Calculated properties

Crystal  Space group  System  Theory  Remark  Average electron effective mass [mₑ]  experimental value
Mg₂HfTiN₄  P-1, no. 2  P-1 order  r2SCAN  doubtful: the cells may differ in a second way, such as a distortion that only some of them made, so their differences needn't come from the stated change  0.45  -
MgPo  F-43m  -  LDA  -  0.08  -
Li2O  Pnma  at 4 GPa  HSE06  doubtful: two programs disagree under PBEsol  0.82  -
Si7Ge2Sn5  R3m  -  MS1  doubtful: the gap is so narrow that the bands may be inverted  0.12  -
3R-MoSe₂  -  +2% uniaxial strain along [0001]  LAK  -  0.59  MoSe2 (1H monolayer, P63/mmc): electron mass = 0.8 m_e (monolayer, temperature dependence of Shubnikov-de Haas oscillation amplitude)
C₆H₄F₈N₂O₆  P-1, no. 2  -  HISS  doubtful  7.51  -
HfZrPdS6  P1  +2% biaxial strain in the (010) plane  WC  doubtful  0.41  -
AlAsSiS  P3m1, no. 156  +1% biaxial strain in the (0001) plane  r2SCAN+D3(BJ)  -  0.53  -
Ca₂SnSe₄  Cmmm, no. 65  -  HLE17  -  0.29  -
Be₂Zn₅S₇  R3m, no. 160  -  HSE06  -  0.27  -
wurtzite AlN  P6₃mc, no. 186  -  TM  -  0.30  -
SiTe  Cmc2₁, no. 36  +1.5% uniaxial strain along [001], other dimensions held  rev-vdW-DF2  -  0.21  -
AuAlS₂  P4₂/m, no. 84  -  HLE16  -  2.34  -
InAl₃As₂P₂  P3m1, no. 156  -1.5% uniaxial strain along [11-20]  OFR2  -  0.37  -
KLiTlSb  R3m, no. 160  -  HSE06  -  0.28  -
BaGe₃O₄  P-62c, no. 190  +1.6% biaxial strain in the (10-10) plane  PBEsol  -  0.49  -
In2S3  R-3c  +3.6% shear strain between [11-20] and [1-100]  r2SCAN  -  0.10  -
C₂₃H₁₁F₅Te₂S₂  P-1, no. 2  -  rVV10  -  2.36  -
CH₃Cl  P2₁/c, no. 14  at 2 GPa  rVV10  -  1.38  -
C₂N₂Se₃  Pnma, no. 62  at 1 GPa  HSE06+D3(BJ)  -  0.65  -
Mg₄CdHgS₆  P1, no. 1  -  BLYP+D3  -  0.24  -
Cd₂Al₃GaSe₈  C2, no. 5  -  HSE06  -  0.20  -
C₃₄H₄₄  P-1, no. 2  at 4.5 GPa  rVV10  -  1.89  -
C₁₃H₁₇I₂N₅O₂Pt  P-1, no. 2  -  rVV10  -  3.62  -
Na₂CdSnCl₆  R3, no. 146  -  PBEsol  -  0.74  -
Lu₂C₂N₄O  C2/c, no. 15  -  PBEsol  doubtful  0.99  -
HgGe₂O₅  P-1, no. 2  -  r2SCAN  -  0.25  -
wurtzite CdTe  -  -  PBEsol  -  0.06  CdTe (zincblende, F-43m): electron mass = 0.11 m_e (300 K)
GeH₂Br₂  C2/m, no. 12  -  HSE06  -  0.41  -
Sr₃Bi₂Se₆  R-3m, no. 166  -1.2% uniaxial strain along [1-100]  r2SCAN+D3(BJ)  -  0.29  -
ZnAl₂O₄ spinel  Fd-3m, no. 227  +1% uniaxial strain along [110]  LAK  -  0.37  -
Na₄SO₅  I4, no. 79  -  PBEsol  -  0.52  -